DFT results

TiAl3-type NbGa3, +0.75% equibiaxial strain in (001) by DFT (LDA) => V/N 15.3 A^3/atom; vs experiment: unstrained NbGa3 (I4/mmm): volume = 15.65 Å³/atom (293 K, diffraction)
MgZn2O3 (space group I-4m2, No. 119), +4.5% [001] uniaxial strain by PBE+D3(BJ) => V/N 12.1 A^3/atom
rock-salt SnAs (space group Fm-3m, No. 225) by AM05 => V/N 23.3 A^3/atom
ZnO (space group F-43m, No. 216), at a pressure of 3 GPa by PET-OMAD-S (machine-learned potential) => V/N 11.6 A^3/atom; vs experiment: ZnO (P63mc) at ambient pressure: volume = 11.90 Å³/atom (298 K, diffraction)
Hf2Pd (space group I4/mmm) by revPBE => V/N 20.0 A^3/atom; vs experiment: volume = 19.48 Å³/atom (diffraction)
Nb, at a pressure of 20 GPa by DFT (r2SCAN) => V/N 16.3 A^3/atom; vs experiment: Nb (Im-3m) at ambient pressure: volume = 17.98 Å³/atom (diffraction)
CaGe (space group Cmcm, No. 63) by PET-OMAD-S (machine-learned potential) => V/N 24.0 A^3/atom
KI (space group Fm-3m, No. 225) by DFT (LDA) => V/N 39.8 A^3/atom; vs experiment: volume = 43.78 Å³/atom (diffraction)
BaPd (space group Cmcm, No. 63) by DFT (LDA) => V/N 28.1 A^3/atom
collapsed tetragonal CaFe2As2 by vdW-DF => V/N 17.7 A^3/atom
SiTiN2 (space group R-3m) by PET-MAD-S 1.6 (machine-learned potential) => V/N 8.6 A^3/atom
Ti (space group Fm-3m) by DFT (PBE) => V/N 17.4 A^3/atom; vs experiment: Ti (P63/mmc): volume = 17.64 Å³/atom (diffraction)
antifluorite K2Te by DFT (PBEsol) => V/N 43.8 A^3/atom; vs experiment: volume = 45.15 Å³/atom (diffraction)
Ca3Cd2Hg (space group P-3m1, No. 164) by DFT (LDA) => V/N 25.1 A^3/atom
B1 SrTe by DFT (PBEsol) => V/N 36.2 A^3/atom
AlAs, -1.5% equibiaxial strain in (001) by PBE+D3(BJ) => V/N 22.4 A^3/atom; vs experiment: unstrained AlAs (F-43m): volume = 22.67 Å³/atom (diffraction)
Ba2MgWS6 (space group Fm-3m, No. 225) by AM05 => V/N 22.6 A^3/atom
CuIr (space group P-6m2, No. 187) by DFT (LDA) => V/N 12.7 A^3/atom
brucite MgH2O2 (space group P-3m1, No. 164) by r2SCAN+D3(BJ) => V/N 7.7 A^3/atom; vs experiment: volume = 8.20 Å³/atom (diffraction)
ZnAl2O4 spinel (space group Fd-3m, No. 227), +2.4% [001] uniaxial strain by PET-OMat-S (machine-learned potential) => V/N 9.8 A^3/atom; vs experiment: unstrained ZnAl2O4 (Fd-3m): volume = 9.44 Å³/atom (diffraction)
TaMoN2 (space group P-6m2) by DFT (LDA) => V/N 10.1 A^3/atom
NaTl-type LiCd by PET-OMat-S (machine-learned potential) => V/N 19.2 A^3/atom
WAlC2 (space group P3m1) by PET-MAD-S 1.6 (machine-learned potential) => V/N 12.5 A^3/atom
NaCl-type YSe by PET-OMAD-S (machine-learned potential) => V/N 23.0 A^3/atom; vs experiment: volume = 23.19 Å³/atom (diffraction)